Compound, Symmetry, Case, lab value, Theory, Calculated energy gap [eV]
monoclinic Ge₄SSe₃, "P2₁/m, No. 11", "2D sheet, 3L", "GeS0.25Se0.75 (alloy, Pnma): band gap = 1.27 eV (nanostructure, diffuse reflectance)", sX-LDA, 1.5
hexagonal BaMgCu₂, "P6₃/mmc, No. 194", -, -, DFT-HSE06, 0.0
monoclinic La₂ScTiO₆, "P2₁/c, No. 14", -, -, DFT-HSE06, 2.1
Ga2V2O7, C2/m, "(010) surface, 4.3 Å film", -, DFT-HSE06, 1.9